According to SevenNet-l3i5 (machine-learned potential), cubic lead zirconate has a V/N of 15 A^3/atom. In the lab, PbZrO3 (Pbam) shows a volume of 14.27 Å³/atom (100 K, diffraction).
According to rVV10, TiIrSe4 (P2/m) has a V/N of 22 A^3/atom.
At the DFT (PBEsol) level, copper germanide (Cu3Ge) (Pm-3m) shows a V/N of 12 A^3/atom.
At the PET-OMat-S (machine-learned potential) level, Ti3Co3GeSi2 (P-62m) shows a V/N of 13 A^3/atom.